Simulation summary

Within MVS, TiRuAl2 (F-43m) (+2.25% biaxial strain in the (111) plane) is found to have a calculated energy gap of 0.72 eV.

Within DFT-HSE06, YbFCl (P4/nmm) (at 6 GPa) (remark: doubtful: two programs disagree under PBEsol) is found to have an a-axis length of 3.709 angstrom, a lattice parameter c of 6.502 angstrom, a density of 8.446 g/cm³, a mean nearest-neighbour (NN) spacing of 2.442 angstrom, a shortest F nearest-neighbour distance of 2.250 angstrom and a longest F bond length in the first coordination shell of 2.250 angstrom. Measurements on YbFCl (PbFCl type (matlockite), P4/nmm) at ambient pressure find a = 3.94, c = 6.825 Å.

Within DFT-r2SCAN, O3PbZr (Amm2) (+3% shear, axes [100] and [010]) is found to have an electron effective mass m* of 0.36 mₑ.

S5Te3V2W2 (Pm) ((100) plane strained biaxially by -2.25%) was studied in rev-vdW-DF2, where its calculated energy gap equals 0.00 eV.

Within DFT-PBEsol, Sc2TiO3 (P-3m1) is found to have an average volume per atom of 10.3 Å3/atom.

Within DFT-PBEsol, AgF2LiPb2Te2 (P-4m2) is found to have an average volume per atom of 21.6 Å3/atom.

Within DFT-HSE06, B2 LaP (remark: doubtful) is found to have a mean Fermi speed of 5.001 10⁵ m/s.

In2SeSn (Amm2) was studied in DFT-r2SCAN, where its average volume per atom equals 33.8 Å3/atom.

Ba2HgIrN (P4/mmm) was studied in DFT-HSE06, where its average volume per atom equals 26.0 Å3/atom.

Within DFT-r2SCAN, AgCu5 (P-3m1) is found to have a density of states within about 0.2 eV of the Fermi energy of 0.281 states/eV per atom.

A sheet of SnSeTe was studied in DFT (LDA), where its vacuum work function equals 5.48 eV.

Mg4PdRh (Cmmm) was studied in PET-OMat-S (machine-learned potential), where its B0 equals 61 GPa.

AuCl3 (P21/c) (at 8 GPa) was studied in rev-vdW-DF2, where its hole conductivity effective mass (directional harmonic mean) equals 0.991 mₑ.

Within MVS, CrPd5Te (P4/mmm) is found to have a density of states within about 0.4 eV of the Fermi energy of 0.719 states/eV per atom and a largest local magnetic moment (spin contribution) of 3.756 Bohr magnetons.

Within HSE06+D3, C6N4 (P21/c) (at 8 gigapascals) is found to have an a-axis length of 6.335 angstrom, a lattice parameter b of 5.586 angstrom, a lattice parameter c of 8.630 angstrom, a density of 1.860 g/cm³, a mean nearest-neighbour (NN) spacing of 1.188 angstrom and a shortest N nearest-neighbour distance of 1.147 angstrom. As measured, C6N4 (P21/c) has b = 6.214 Å (295 K, diffraction, on the paper's own axes).

Within OFR2, FeGaPt2 (I4/mmm) (+1% axial strain in the [001] direction) is found to have a density of states within about 0.2 eV of the Fermi energy of 0.403 states/eV per atom, a mean Fermi speed of 5.451 10⁵ m/s, a spin polarization near EF of -38.51 % and a largest local magnetic moment (spin contribution) of 2.989 Bohr magnetons.

Within MACE-MPA-0 (machine-learned potential), Ba2O6SrU (Fm-3m) is found to have an E_f of -3.18 eV/atom. Experiment gives Ba2O6SrU (perovskite type) a formation enthalpy of -3257.3 kJ/mol (298.15 K, solution calorimetry).

AlGaN4Y2 (C2/m) (-0.5% axial strain in the [010] direction) was studied in TASK, where its hole conductivity effective mass (directional harmonic mean) equals 0.599 mₑ.

Within DFT-r2SCAN, AuPd4 (Immm) is found to have a density of states within about 0.2 eV of the Fermi energy of 1.721 states/eV per atom and a ΔE relative to I4/mmm of -4.31 meV per atom.

Within DFT-PBEsol, CoSe (R-3m) (on the lattice of MnSe) is found to have a magnetic moment of 0.00 Bohr magnetons per atom.

Mg3Ga2O6 (R3m) was studied in DFT-r2SCAN, where its hole conductivity effective mass (directional harmonic mean) equals 2.626 mₑ.

Within PET-MAD-S 1.6 (machine-learned potential), Ga8GeO4Si3 (C2) ((100) plane strained biaxially by +3%) is found to have an energy relative to the unstrained structure of 10.21 meV per atom and an average in-plane stress (tensile positive) of 3.284 GPa.

Within BLYP, wurtzite MnS (at 2 gigapascals) (remark: not the ground state) is found to have a density of states within about 0.2 eV of the Fermi energy of 0.282 states/eV per atom, a mean Fermi speed of 1.272 10⁵ m/s, a spin polarization near EF of -67.66 % and a largest local magnetic moment (spin contribution) of 4.215 Bohr magnetons. Experimentally, MnS (wurtzite, P63mc) at ambient pressure has an ordered moment of 5 μB (for Mn).

YTaN2O (P3221) was studied in DFT-PBEsol, where its electron effective mass m* equals 0.50 mₑ.

Ga3MnNi2 (P4/mmm) (at the lattice parameters of MnNi2Al3) was studied in DFT-HSE06, where its magnetic moment equals 0.00 Bohr magnetons per atom.

CaMgP2Se3Te3 (P1) was studied in HSE06+D3, where its a-axis length equals 6.741 angstrom, its lattice parameter b equals 6.855 angstrom, its lattice parameter c equals 8.128 angstrom, its density equals 4.243 g/cm³ and its mean nearest-neighbour (NN) spacing equals 2.396 angstrom.

Within DFT-r2SCAN, Sb2Se3Sn3Te3 (C2/m) is found to have an E_f of -0.20 eV/atom.

Au5Mo (P-62m) was studied in PBEsol+SOC, where its magnetic moment equals 0.14 Bohr magnetons per atom.

ZrNb3Fe (R3m) was studied in DFT-HSE06, where its density of states within about 0.2 eV of the Fermi energy equals 0.806 states/eV per atom.

Within HISS, Cu5Hg (P-62m) is found to have a calculated energy gap of 0.00 eV.

Within HISS, Pd3S (Cmcm) (+1.5% axial strain in the [100] direction) is found to have a calculated energy gap of 0.00 eV.

Al5Fe3 (P4/mmm) was studied in DFT (LDA), where its average volume per atom equals 12.0 Å3/atom.